Calculated properties

Q: What does DFT-PBEsol give for SrCa<sub>5</sub>O<sub>6</sub> (space group No. 12)?
A: The cell volume per atom is 14.1 Å³ per atom.

Q: What does DFT-r2SCAN give for MgHfIr<sub>2</sub> (space group No. 225)?
A: The cell volume per atom is 15.9 Å³ per atom.

Task: estimate the DFT-PBEsol result for ordered Zn<sub>1.5</sub>Hg<sub>0.5</sub>WO<sub>4</sub> (space group No. 1).
Answer: cell volume per atom 13.8 Å³ per atom

Q: What does DFT (LDA) give for Ge<sub>2</sub>Si<sub>2</sub>C (space group No. 160) ((0001)-plane biaxial strain: +2.4%)?
A: The cell volume per atom is 16.8 Å³ per atom.

Task: estimate the DFT-PBEsol result for Ag2ZrTeO6 (space group R3).
Answer: cell volume per atom 13.7 Å³ per atom

Task: estimate the MACE-MPA-0 (machine-learned potential) result for Mo<sub>3</sub>Si<sub>4</sub>Ge<sub>2</sub> (space group No. 5).
Answer: cell volume per atom 14.1 Å³ per atom

Q: What does PET-MAD-S 1.6 (machine-learned potential) give for ZrSi2C3 (space group Imm2) (-2.4% biaxial strain in the (100) plane)?
A: The cell volume per atom is 11.7 Å³ per atom.

Experimentally, Sr2BN2I (P21/m) has a volume of 23.97 Å³/atom (diffraction).
Task: estimate the DFT-PBEsol result for Sr<sub>2</sub>BN<sub>2</sub>I (space group No. 166).
Answer: cell volume per atom 22.7 Å³ per atom

Q: What does DFT (LDA) give for MgZnTe2 (space group P-4m2) (-0.75% biaxial strain in the (001) plane)?
A: The cell volume per atom is 29.9 Å³ per atom.

Q: What does DFT-r2SCAN give for ZrGe<sub>5</sub>N<sub>8</sub> (space group No. 166)?
A: The cell volume per atom is 10.6 Å³ per atom.

Q: What does DFT-PBEsol give for Ni<sub>5</sub>SiAs (space group No. 123)?
A: The cell volume per atom is 11.5 Å³ per atom.

Q: What does rev-vdW-DF2 give for SbSeCl (space group No. 160)?
A: The cell volume per atom is 28.4 Å³ per atom.

Task: estimate the DFT-PBEsol result for SrAl<sub>4</sub>S<sub>7</sub> (space group No. 15).
Answer: cell volume per atom 23.9 Å³ per atom

Task: estimate the OFR2 result for MgZrRu4 (space group F-43m) (+3% biaxial strain in the (001) plane).
Answer: cell volume per atom 16.1 Å³ per atom

Task: estimate the PBEsol+D3(BJ) result for NaSbSe2 (space group R-3m) (+0.75% biaxial strain in the (11-20) plane).
Answer: cell volume per atom 24.8 Å³ per atom

Task: estimate the DFT-HSE06 result for Hf<sub>2</sub>SiO (space group No. 194) ((0001)-plane biaxial strain: +1%).
Answer: cell volume per atom 14.7 Å³ per atom